Simulation summary

compound, symmetry, functional, result, experimental value
Cs2InI5, I4mm, r²SCAN+rVV10, mean Bader basin volume (Cs) 42.1 Å³; mean Bader basin volume (In) 19.7 Å³; mean Bader basin volume (I) 52.6 Å³, -
K2BaZn3F12, R-3m, r2SCAN, states at the Fermi level 0.20 per eV per atom, -
Hf2Co3, Cmce, r2SCAN, volume 14.9 Å³ per atom, -
C2H5LiS, P21/c, r²SCAN+rVV10, volume 10.6 Å³ per atom, volume 11.26 Å³/atom (diffraction)
NbRh, Pmma, r2SCAN, bulk modulus 235 GPa, -
NbPtGa, P63/mmc, r2SCAN, states at the Fermi level per eV per atom of its element (Nb 4d) 0.99; states at the Fermi level per eV per atom of its element (Pt 5d) 0.31; states at the Fermi level per eV per atom of its element (Ga 4s) 0.025; states at the Fermi level per eV per atom of its element (Ga 4p) 0.21, -
RbGdHgSe3, Cmcm, r²SCAN+rVV10, hole mass (along a) 0.34 m_e; hole mass (along c) 1.8 m_e; hole mass (along b) 2.8 m_e, -
DySBr, Pmmn, r²SCAN+rVV10, mean electron mass 0.74 electron masses, -
BaRh2O4, Pmmn, r2SCAN, mean Bader basin volume (Ba) 26.2 Å³; mean Bader basin volume (Rh) 12.3 Å³; mean Bader basin volume (O) 12.4 Å³, -
Zr2NbTe4, C2/m, r²SCAN+rVV10, nearest neighbours (Nb–Te) 2.82 Å; nearest neighbours (Zr–Te) 2.87 Å, -
Sr2BiIn3O8, R3m, r²SCAN shifted to the HSE06 gap, refractive index at 589 nm (across c) 2.09; refractive index at 589 nm (along c) 2.06, -
Ti3FeAl3Si2, P-62m, r2SCAN, largest spin moment within a sphere 1.18 μB, -
ScHf3Al8, P3m1, r2SCAN, field gradient Vzz (Sc) -0.91 ×10²¹ V/m²; field gradient's asymmetry (Sc) 0.00; quadrupole coupling size (Sc) 4.87 MHz; highest NQR line (Sc) 1.04 MHz, -
MgMn2Ge4O12, C2, HSE06, calculated least direct gap 2.76 eV, -
RhIrPt2, P4/nmm, r2SCAN, permittivity at 633 nm (ε1) -28; permittivity at 633 nm (ε2) 29, -
CuCdF4, I4/mcm, r²SCAN+U, nearest neighbours (Cu–F) 1.90 Å; nearest neighbours (Cd–F) 2.32 Å, -
Y2PtZn2, C2/m, r2SCAN, states at the Fermi level per eV per atom of its element (Y 4d) 1.06; states at the Fermi level per eV per atom of its element (Pt 5d) 0.13; states at the Fermi level per eV per atom of its element (Zn 3d) 0.011, -
MnPd5Zn2, I4/mmm, r2SCAN, "electrons per atom (filled shells, Mn 3d) 5.4; band centre from the Fermi level (filled shells, Mn 3d) -3.17 eV; electrons per atom (filled shells, Pd 4d) 9.5; band centre from the Fermi level (filled shells, Pd 4d) -2.89 eV; electrons per atom (filled shells, Zn 3d) 10; band centre from the Fermi level (filled shells, Zn 3d) -7.35 eV", -
Li2ZnCl4, Fd-3m, r2SCAN, gap slope with pressure 62.9 meV/GPa; calculated gap slope with log volume -2.27 eV; calculated least direct gap slope with log volume -2.27 eV; hydrostatic bulk modulus 36.1 GPa, -
Rb2ZrF6, Cmcm, r2SCAN, energy of formation -3.68 eV per atom, -
Cs2Al2Si3O10, Fdd2, r2SCAN, "electrons per atom (filled shells, O 2p) 5.2; band centre from the valence band top (filled shells, O 2p) -2.27 eV", -
Ba3PtAs4, Immm, r²SCAN+rVV10, mean Bader charge (Ba) 1.30 e; mean Bader charge (Pt) -0.59 e; mean Bader charge (As) -0.83 e, -
filled skutterudite LaFe4As12, -, r2SCAN, "electrons per atom (filled shells, La 5d) 2.2; electrons per atom (filled shells, La 4f) 0.3; band centre from the Fermi level (filled shells, La 4f) -1.57 eV; electrons per atom (filled shells, Fe 3d) 7.0; band centre from the Fermi level (filled shells, Fe 3d) -1.32 eV; electrons per atom (filled shells, As 4s) 1.6", -
AgPtGaO4, Imma, r2SCAN, bulk over shear modulus 3.58; longitudinal sound speed 5.11 km/s; transverse sound speed 2.31 km/s; mean sound speed 2.60 km/s; Debye temperature 337 K; minimum lattice thermal conductivity 1.0 W/(m K), -
Fe2CoNiN, P4/mmm, r2SCAN, resistivity times mean free path along worst axis 12.6 ×10⁻¹⁶ Ω m²; spin polarisation of current -9 %, -
Rb4Zr6CCl18, C2/m, r²SCAN+rVV10, elastic constant (C44) 1.1 GPa; elastic constant (C55) 6.9 GPa; elastic constant (C66) 3.2 GPa; elastic constant (C15) 2.0 GPa; elastic constant (C25) -0.6 GPa; elastic constant (C35) 0.1 GPa, -
CsScIn2Br6, P21/c, r²SCAN+rVV10, volume 34.9 Å³ per atom, -
Ag2Ga2Al3, P-1, r2SCAN, "electrons per atom (filled shells, Ag 4d) 9.7; band centre from the Fermi level (filled shells, Ag 4d) -5.80 eV; electrons per atom (filled shells, Ga 4s) 1.2; band centre from the Fermi level (filled shells, Ga 4s) -5.90 eV; electrons per atom (filled shells, Ga 4p) 2.2; band centre from the Fermi level (filled shells, Ga 4p) -4.22 eV", -
Ca4Pt2Ag, R-3m, r2SCAN, absorption of a small sphere in water (400 to 700 nm) 31 μm²/μm³; absorption of a small sphere in water (700 to 1350 nm) 7.1 μm²/μm³, -
TiFeRhGe, F-43m, r2SCAN, net moment 0.00 μB per atom, -
MgIn, P4/mmm, r2SCAN, interband ε2 (3 eV) 6.7; interband ε2 (5 eV) 1.2, -
KHTeOF4, P21, r2SCAN, mean Bader charge (K) 0.91 e; mean Bader charge (H) 0.64 e; mean Bader charge (Te) 2.69 e; mean Bader charge (O) -1.22 e; mean Bader charge (F) -0.76 e, -